Computed values

yttrium nickel borocarbide (YNi₂B₂C) in I4/mmm, no. 139 ((100) biaxial strain, ε = -2.4%) was studied in CHGNet 0.3.0 (machine-learned potential), where its volume equals 10.7 Å³/atom.
SrPdAs in P6₃/mmc, no. 194 was studied in DFT-PBEsol, where its phonon-limited resistivity at 300 K equals 40.1 μΩ cm.
Pb₂SnI₆ in R3̄m, no. 166 was studied in rVV10, where its mean electron effective mass equals 0.31 m_e.
Na₅Ge₂ in R3̄m, no. 166 was studied in DFT-r2SCAN, where its volume equals 23.2 Å³/atom.
Experimentally, CuGaSeTe (I-42d) has a band gap of 1.4 eV (film, optical transmittance and reflectance). Within PBEsol0, CuGaSeTe in I2₁2₁2₁, no. 24 is found to have a computed smallest direct gap of 1.704 eV.
Within DFT-PBEsol, pyrite-type SiP2 in Pa-3 is found to have a density of states within about 0.4 eV of the Fermi level of 0.129 states/eV per atom.
Within LAK, ilmenite-type LiNbO3 in R-3 is found to have an energy relative to the P4mm structure of -42.19 meV/atom.
Ba₅SrZrO₈ in Immm, no. 71 was studied in SevenNet-0 (machine-learned potential), where its bulk modulus equals 71 GPa.
Within r2SCANh, ScAuGe in F4̄3m, no. 216 (ε_[111] = -0.8%, uniaxial) is found to have a computed smallest direct gap of 1.333 eV.
Zr₄TeSe₃ in I4mm, no. 107 was studied in vdW-DF3-opt1, where its formation energy equals -1.22 eV/atom.
Ti₄ZnInO₂ in P6̄m2, no. 187 ((101̄0) biaxial strain, ε = -1.2%) was studied in DFT-r2SCAN, where its lowest optical phonon at the zone centre (negative if imaginary) equals 75.77 cm⁻¹.
Sr2CdPbTe4 in P2/m was studied in PET-OMAD-S (machine-learned potential) (remark: without LO-TO splitting), where its highest zone-center phonon frequency equals 137 cm-1.
Within mBJ, Rb₂MgSiTe₄ in I4̄2m, no. 121 is found to have a hole mass (harmonic mean over directions) of 1.322 m_e.
Within DFT-HSE06, LiBiS₂ in R3̄m, no. 166 is found to have a computed band gap of 2.03 eV.
Ga₂Al₃As₅ in Cm, no. 8 (at 4 gigapascals) was studied in optB88-vdW, where its computed band gap equals 1.42 eV.
Measurements on unstrained CdS (greenockite, P63mc) find a band gap of 2.4 eV. Within DFT-HSE06, wurtzite CdS in P63mc (+2% uniaxial strain along [0001]) is found to have a computed band gap of 1.92 eV.
Within r2SCAN+D3(BJ), Al₂S₂IBr in P1, no. 1 is found to have a volume of 28.4 Å³/atom.
MoZr₂Se₃Te₃ in Cm, no. 8 was studied in r2SCAN+rVV10 (remark: not the ground state), where its mean distance from the Mo site to its 6 nearest neighbours equals 2.687 Å.
Measurements on CoPt (P4/mmm) find an ordered moment of 1.7 μB (for Co, on a powder). L10 CoPt (ε_[110] = -2.4%, uniaxial) was studied in DFT-HSE06, where its density of states within about 0.2 eV of the Fermi level equals 0.393 states/eV per atom, its spin polarisation near the Fermi level equals -44.53 % and its largest spin moment on one atom equals 2.358 μB.
Within DFT-r2SCAN, CsHO in Cmc2₁, no. 36 is found to have a static dielectric constant of 11.6.
Measurements on unstrained SrZnO2 (Pnma) find a volume of 13.90 Å³/atom (diffraction). strontium zincate (SrZnO₂) in R3̄m, no. 166 ((101̄0) biaxial strain, ε = -2%) was studied in r2SCAN+D4, where its volume equals 18.2 Å³/atom.
Al2GaPO7 in Cm was studied in HSE06+BSE, where its binding energy of the lowest direct exciton equals 0.596 eV, its energy of the lowest bright exciton equals 6.099 eV and its refractive index at 589 nm with excitons equals 1.747.
In₄Te₂SeS in R3m, no. 160 was studied in DFT (LDA), where its formation energy equals -0.38 eV/atom.
In experiments on LaGaO3 (Pnma), the band gap is 4.4 eV. Within DFT-PBEsol, orthorhombic LaGaO3 in Pnma is found to have a computed band gap of 3.68 eV.
In experiments on ScTlS2 (P63/mmc), the band gap is 1.51 eV (optical). Within WC, ScTlS2 in R-3m is found to have a computed band gap of 0.72 eV.
BaPdP in P6₃/mmc, no. 194 (lattice fixed to that of BaCuP) was studied in DFT-r2SCAN, where its computed band gap equals 0.00 eV.
Within PET-MAD-S 1.6 (machine-learned potential), InGa₅P₃Sb₃ in P3m1, no. 156 ((112̄0) biaxial strain, ε = -2%) is found to have an energy relative to the unstrained cell of 7.960 meV/atom and a mean in-plane stress, positive in tension of -2.550 GPa.
BeTlAlSe₄ in I4̄, no. 82 was studied in DFT-PBEsol (remark: doubtful), where its static dielectric constant equals 13.1.
Within DFT-r2SCAN, Sr₂LaNbO₆ in I4/m, no. 87 is found to have a lowest optical phonon at the zone centre (negative if imaginary) of -127.5 cm⁻¹, a mean electronic relative permittivity of 4.310, a long-wavelength refractive index (mean over directions) of 2.076 and a birefringence (extraordinary less ordinary index) of 0.032.
Within DFT-PBEsol, YLu₃S₈ in P1, no. 1 is found to have a hole mass (harmonic mean over directions) of 0.796 m_e.
Within DFT-PBEsol, Ti₂Pt₂GeSn in R3m, no. 160 is found to have a formation energy of -0.86 eV/atom.
Within DFT (LDA), Mg2STe in P3m1 is found to have a computed smallest direct gap of 1.355 eV.